First-principles data

Compound & Symmetry & System & Theory & Remark & Result & measured \\
\hline
Fe₁₁Si & Cmmm, #65 & pressure: 6 GPa & r2SCAN & - & lattice constant a 3.987 Å; lattice constant b 11.99 Å; lattice constant c 5.616 Å; density 7.946 g/cm³; mean distance to the nearest neighbour 2.432 Å; shortest distance from Fe to its first shell of neighbours 2.426 Å & - \\
ScInCS & P2/m & - & r2SCAN & - & lattice constant a 6.075 Å; lattice constant b 3.514 Å; lattice constant c 6.397 Å; density 5.253 g/cm³; mean distance to the nearest neighbour 2.416 Å; β of the conventional cell 109.3 ° & - \\
GeSnTe₂ & P4/mmm, #123 & - & r2SCAN & - & lattice constant a 4.371 Å; lattice constant c 6.181 Å; density 6.278 g/cm³; mean distance to the nearest neighbour 3.090 Å & - \\
Mn₃MoPd₁₂ & P4/mmm, #123 & pressure: 6 GPa & PBEsol & - & lattice constant a 3.828 Å; lattice constant c 15.31 Å; density 11.38 g/cm³; mean distance to the nearest neighbour 2.686 Å; shortest distance from Mo to its first shell of neighbours 2.692 Å; longest distance from Mo to its first shell of neighbours 2.707 Å & - \\
Ag5PS4Cl2 & Amm2 & - & PBEsol & - & lattice constant a 7.303 Å; lattice constant b 11.10 Å; lattice constant c 6.069 Å; density 5.196 g/cm³; mean distance to the nearest neighbour 2.319 Å & a = 7.409, b = 11.143, c = 6.258 Å (diffraction, on the paper's own axes) \\
C₂₆H₁₂S₈ & P1̄, #2 & - & rVV10 & - & lattice constant a 5.987 Å; lattice constant b 13.45 Å; lattice constant c 15.23 Å; density 1.670 g/cm³; mean distance to the nearest neighbour 1.293 Å & a = 6.033, b = 13.627, c = 15.26 Å (single crystal, 113 K, single-crystal X-ray diffraction, on the paper's own axes) \\
CdGeTeO6 & P-31m & -0.5% biaxial strain in the (0001) plane & r2SCAN+D3(BJ) & - & lattice constant a 5.137 Å; lattice constant c 9.698 Å; density 6.124 g/cm³; mean distance to the nearest neighbour 1.948 Å; shortest distance from Ge to its first shell of neighbours 1.907 Å; longest distance from Ge to its first shell of neighbours 1.907 Å & - \\
ZrPt5Co2 & I4/mmm & no spin & PBEsol & - & lattice constant a 3.893 Å; lattice constant c 15.13 Å; density 17.16 g/cm³; mean distance to the nearest neighbour 2.621 Å & - \\
CSi₅ & C222, #21 & (010)-plane biaxial strain: +3% & r2SCAN & - & lattice constant a 5.212 Å; lattice constant b 14.81 Å; lattice constant c 5.270 Å; density 2.490 g/cm³; mean distance to the nearest neighbour 2.130 Å; shortest distance from Si to its first shell of neighbours 2.023 Å & - \\
D019 Fe3Ga & P63/mmc & spins parallel & PBEsol & - & lattice constant a 5.094 Å; lattice constant c 4.111 Å; density 8.529 g/cm³; mean distance to the nearest neighbour 2.471 Å & - \\
Cu₂NiTaTi & P4/nmm, #129 & (110)-plane biaxial strain: -2.4% & r2SCAN & - & lattice constant a 3.121 Å; lattice constant c 13.62 Å; density 10.39 g/cm³; mean distance to the nearest neighbour 2.483 Å; shortest distance from Ni to its first shell of neighbours 2.436 Å; longest distance from Ni to its first shell of neighbours 2.628 Å & - \\
NiSc₃ & Cmcm, #63 & (001)-plane biaxial strain: -1.5% & r2SCAN & - & lattice constant a 3.276 Å; lattice constant b 11.01 Å; lattice constant c 9.087 Å; density 3.923 g/cm³; mean distance to the nearest neighbour 2.586 Å; shortest distance from Sc to its first shell of neighbours 2.565 Å & - \\
MoTa₈ & I4/mmm, #139 & - & PBEsol & - & lattice constant a 9.807 Å; lattice constant c 3.250 Å; density 16.40 g/cm³; mean distance to the nearest neighbour 2.796 Å & - \\
Mo₂NbO₈V & P2/m, #10 & (100)-plane biaxial strain: -0.5% & r2SCAN & - & lattice constant a 4.854 Å; lattice constant b 2.784 Å; lattice constant c 9.595 Å; density 5.939 g/cm³; mean distance to the nearest neighbour 1.957 Å; shortest distance from O to its first shell of neighbours 1.916 Å & - \\
SSe₅Sn₅Te₄ & P3m1, #156 & - & r2SCAN+D3(BJ) & - & lattice constant a 3.918 Å; lattice constant c 32.02 Å; density 5.971 g/cm³; mean distance to the nearest neighbour 2.785 Å; shortest distance from Te to its first shell of neighbours 2.897 Å; longest distance from Te to its first shell of neighbours 2.907 Å & - \\
B₂GaIn₄P₇ & Imm2, #44 & (010)-plane biaxial strain: +2% & r2SCAN & - & lattice constant a 3.890 Å; lattice constant b 26.98 Å; lattice constant c 5.564 Å; density 4.365 g/cm³; mean distance to the nearest neighbour 2.275 Å; shortest distance from B to its first shell of neighbours 1.977 Å & - \\
MgBeSi2As4 & I-4 & -2% biaxial strain in the (001) plane & HSE06 & - & lattice constant a 5.454 Å; lattice constant c 11.07 Å; density 3.924 g/cm³; mean distance to the nearest neighbour 2.326 Å; shortest distance from Mg to its first shell of neighbours 2.520 Å; longest distance from Mg to its first shell of neighbours 2.520 Å & - \\
C₁₄H₈ClNO₂ & P2₁2₁2₁, #19 & pressure: 4.5 GPa & r2SCAN+D3(BJ) & - & lattice constant a 6.541 Å; lattice constant b 6.580 Å; lattice constant c 20.71 Å; density 1.920 g/cm³; mean distance to the nearest neighbour 1.181 Å; shortest distance from Cl to its first shell of neighbours 1.722 Å & C14H8ClNO2 (P212121): a = 6.819, b = 7.706, c = 21.749 Å (294 K, diffraction, on the paper's own axes) \\
AlCsSe₂ & Immm, #71 & pressure: 8 GPa & HSE06 & - & lattice constant a 5.748 Å; lattice constant b 6.940 Å; lattice constant c 10.49 Å; density 5.043 g/cm³; mean distance to the nearest neighbour 2.579 Å; mean distance from the Se site to its 2 nearest neighbours 2.340 Å & - \\
Cd2Sn2SiO8 & C2/m & - & r2SCAN & - & lattice constant a 12.68 Å; lattice constant b 3.111 Å; lattice constant c 10.10 Å; density 6.126 g/cm³; mean distance to the nearest neighbour 1.951 Å; β of the conventional cell 122.7 ° & - \\
Br₂H₄O₂Pb & C2/m, #12 & - & PBEsol & doubtful & lattice constant a 9.751 Å; lattice constant b 9.450 Å & - \\
In₂Ir₂NiSiTi₃ & Amm2, #38 & - & r2SCAN & - & lattice constant a 3.031 Å; lattice constant b 12.51 Å; lattice constant c 7.416 Å; density 9.973 g/cm³; mean distance to the nearest neighbour 2.531 Å & - \\
ClPTa & Cm, #8 & (001)-plane biaxial strain: -1% & r2SCAN+D3(BJ) & - & lattice constant a 16.18 Å; lattice constant b 3.289 Å; lattice constant c 6.665 Å; density 7.315 g/cm³; mean distance to the nearest neighbour 2.414 Å; shortest distance from Ta to its first shell of neighbours 2.405 Å & - \\
P4S9 & P21/c & -1% uniaxial strain along [100] & r2SCAN+D3(BJ) & - & lattice constant a 8.446 Å; lattice constant b 12.69 Å; lattice constant c 13.09 Å; density 2.126 g/cm³; mean distance to the nearest neighbour 2.014 Å; shortest distance from S to its first shell of neighbours 1.911 Å & P4S9 (P21/c): b = 12.637, c = 13.166 Å (X-ray diffraction, on the paper's own axes); unstrained P4S9 (phase not stated): density 2.08 g/cm³ \\
AgPt₄Sb₃Sr₂ & P4̄m2, #115 & -4.5% [001] uniaxial strain & r2SCAN & - & lattice constant a 4.755 Å; lattice constant c 10.02 Å; density 10.47 g/cm³; mean distance to the nearest neighbour 2.781 Å; shortest distance from Pt to its first shell of neighbours 2.555 Å; longest distance from Pt to its first shell of neighbours 2.684 Å & - \\
LiNbO3-type ZnSnO3 & R3c & +3.6% uniaxial strain along [1-100] & HSE06 & - & lattice constant a 5.400 Å; lattice constant c 13.91 Å; density 6.751 g/cm³; mean distance to the nearest neighbour 2.016 Å; shortest distance from Sn to its first shell of neighbours 2.026 Å; longest distance from Sn to its first shell of neighbours 2.135 Å & unstrained ZnSnO3 (R3c): a = 5.262, c = 14.003 Å (powder) \\
SbSc₅ & Cmmm, #65 & pressure: 2 GPa & r2SCAN & - & lattice constant a 4.420 Å; lattice constant b 13.96 Å; lattice constant c 4.440 Å; density 4.201 g/cm³; mean distance to the nearest neighbour 3.124 Å; shortest distance from Sb to its first shell of neighbours 3.133 Å & - \\
BaF₆Os & R3̄m, #166 & - & PBEsol & - & lattice constant a 7.484 Å; lattice constant c 7.218 Å; density 6.282 g/cm³; mean distance to the nearest neighbour 2.050 Å & - \\
C₄HClN₂S₂ & P2₁/c, #14 & pressure: 0.5 GPa & r2SCAN+D3(BJ) & - & lattice constant a 7.482 Å; lattice constant b 10.96 Å; lattice constant c 7.826 Å; density 1.899 g/cm³; mean distance to the nearest neighbour 1.351 Å; shortest distance from C to its first shell of neighbours 1.082 Å & - \\
Sn3Si3C4Ge2 & Cm & - & r2SCAN & - & lattice constant a 6.189 Å; lattice constant b 10.70 Å; lattice constant c 6.309 Å; density 5.313 g/cm³; mean distance to the nearest neighbour 2.057 Å; β of the conventional cell 108.6 ° & - \\
MnSe₈Ti₄ & R3̄m, #166 & - & PBEsol & - & lattice constant a 7.002 Å; lattice constant c 18.75 Å; density 5.494 g/cm³; mean distance to the nearest neighbour 2.540 Å & - \\
I₂La₂Pb & R3̄m, #166 & (001)-plane biaxial strain: +1% & HSE06+D3 & - & lattice constant a 4.700 Å; lattice constant c 32.48 Å; density 5.924 g/cm³; mean distance to the nearest neighbour 3.274 Å; shortest distance from La to its first shell of neighbours 3.243 Å; longest distance from La to its first shell of neighbours 3.323 Å & - \\